Computed values

revPBE+D3 predicts that the (110) facet of GaAs (gallium monoarsenide) (film thickness 8.2 Å) (remark: doubtful: it includes the strain energy of another functional's geometry) has a surface energy of 0.8 J/m². In experiments on the (110) surface of GaAs (F-43m), the surface energy is 0.73 J/m² (single crystal, (110) face, indentation bend fracture).

rev-vdW-DF2 predicts that a two-dimensional crystal of GeBrI (space group P3m1) (1L) has a mean distance to the nearest neighbour of 2.899 Å, a height between the outermost atoms of 3.384 Å and a lattice constant a of 4.129 Å.

LDA gives ordered Ta1.5Nb0.5O5 (space group Pm) (remark: doubtful: it includes the strain energy of another functional's geometry) a formation energy of -3.0 eV per atom.

r2SCAN+D4 predicts that the (10-10) facet of lonsdaleite (carbon) (space group P6_3/mmc) (4.3 Å film with H-terminated surfaces) has an ionization energy of 3.6 eV.

PBEsol gives a neutral magnesium-on-palladium antisite defect in B2 MgPd (32-atom supercell, Mg-rich conditions) a formation energy of 0.0 eV.

PBE predicts that a hafnium-on-zirconium substitution in ZrWC (space group P3m1) (1 in every 9 substituted) has a substitution energy of -0.2 eV.

PBE predicts that NbVO5 (space group Cm) has a lattice constant a of 12.35 Å, a lattice constant b of 3.727 Å, a lattice constant c of 4.123 Å, a density of 3.917 g/cm³, a mean distance to the nearest neighbour of 1.771 Å and a β of the conventional cell of 90.61 °.

r²SCAN gives the (110) surface of chalcopyrite CuAlS2 (space group I-42d) (3.7 Å film) a surface energy of 0.5 J/m².

PBE predicts that LaLuAl2O6 (space group R3) has a formation energy of -3.3 eV per atom.

PET-OMat-S (machine-learned potential) gives TiVSi4 (space group Amm2) (remark: without LO-TO splitting) a highest zone-center phonon of 455 cm⁻¹.

PBEsol predicts that the (11-20) surface of TiMoN2 (space group P-6m2) (7.2 Å film) has a mean distance to the nearest neighbour of 2.025 Å, a distance between the film's outermost nuclei of 5.734 Å and a shortest distance between two atoms of 1.933 Å.

RPBE predicts that a PtNi3(001) slab (space group C2/c) (film thickness 7.3 Å) has a work function of 4.9 eV.

PET-OMat-S+D3(BJ) (machine-learned potential) gives ordered WSe1.5Te0.5 (space group Pmn2_1) a shear modulus (Hill average) of 33.85 GPa and a Young's modulus (Hill average) of 83.66 GPa.

PET-OMat-S (machine-learned potential) gives an ordered In0.5Al0.5N(11-20) slab (space group P3m1) (film thickness 8.3 Å) a surface energy of 1.3 J/m².

PBE predicts that a neutral silicon vacancy (site 3 of 5) in GeSi5 (space group P2/m) (24-atom supercell) (remark: doubtful: the cell, or its vacuum, may be too small for this result) has a mean outward shift of the defect site's first shell of neighbours of 0.204 Å and a largest shift of a host atom of 0.858 Å.

PBE+D3(BJ) gives PbSiAs2 (space group R3m) a volume of 28 Å³ per atom.

PBEsol gives a neutral oxygen vacancy in γ-magnesium orthogermanate (28-atom host supercell, chemical potentials taken from the elemental phases) a formation energy of 4.6 eV.

PBEsol predicts that TiVO4 (space group Pmn2_1) has a lattice constant a of 3.723 Å, a lattice constant b of 5.903 Å, a lattice constant c of 8.788 Å, a density of 2.800 g/cm³, a mean distance to the nearest neighbour of 1.799 Å and a shortest distance between two atoms of 1.708 Å.

r2SCAN+D3(BJ) gives a neutral antimony vacancy (site 4 of 5) in BiSb5S4Te5 (space group P1) (30-atom host supercell, chemical potentials taken from the elemental phases) a formation energy of 1.8 eV.

PBEsol predicts that the (10-10) surface of ScCuSi (space group P-62m) (5.5 Å film) has a work function of 3.3 eV.

PBE predicts that PdNi2 (space group P-3m1) (remark: without LO-TO splitting) has a highest zone-center phonon of 257 cm⁻¹.

PBE predicts that a neutral nitrogen vacancy (site 5 of 6) in W2MoN3 (space group P3m1) (48-atom host supercell, chemical potentials taken from the elemental phases) has a formation energy of 1.3 eV.

HSEsol predicts that a sheet of 1T-Sc2CCl2 (space group P-3m1) (1 layer) has an ionization energy of 6.4 eV.

PBE+U predicts that ordered Ba3Hf0.5Ti0.5O5 (space group I-42m) (remark: doubtful) has a hole mass (harmonic mean over directions) of 1.316 m_e.

PBEsol predicts that MnTe (manganese monotelluride) (space group Fm-3m) (remark: not the ground state) has a lattice constant a of 5.578 Å, a density of 6.986 g/cm³, a mean distance to the nearest neighbour of 2.789 Å and a shortest distance between two atoms of 2.789 Å. In experiments on MnTe (hexagonal, P63/mmc), the density is 6 g/cm³ (298 K).

PBEsol gives Mg4SnGeSi2N8 (space group P1) a bulk modulus of 157 GPa.

HSE06@PBE gives the (101) facet of cooperite (platinous sulfide) (film thickness 12.1 Å) a computed smallest direct gap of 1.665 eV. Measurements on bulk PtS (P42/mmc) find an optical gap of 1.4 eV (at an unstated temperature, by diffuse reflectance).

HSE06@PBE gives a thortveitite-type cadmium diarsenate(110) slab (film thickness 11.1 Å) a computed smallest direct gap of 3.745 eV.

MEAM (force field) predicts that a FeNi2(001) slab (space group I4/mmm) (film thickness 15.9 Å) has a surface energy of 2.1 J/m².

PBE gives a thortveitite-type manganese(II) pyrovanadate(110) slab (film thickness 15.3 Å) a mean distance to the nearest neighbour of 1.795 Å, a distance between the film's outermost nuclei of 14.59 Å and a shortest distance between two atoms of 1.719 Å.

PBEsol gives a MgAl5(010) slab (space group C2/m) (film thickness 4.4 Å) a mean distance to the nearest neighbour of 2.812 Å, a distance between the film's outermost nuclei of 3.218 Å and a shortest distance between two atoms of 2.768 Å.

RPBE gives a sulfur-on-iodine substitution (4-fold site) in CsPbI3 (caesium lead iodide) (space group I4/mcm) (S doping level: 16.7%) (remark: doubtful) a net spin moment of the cell of 0.180 μB and a largest spin moment on one atom of 0.039 μB.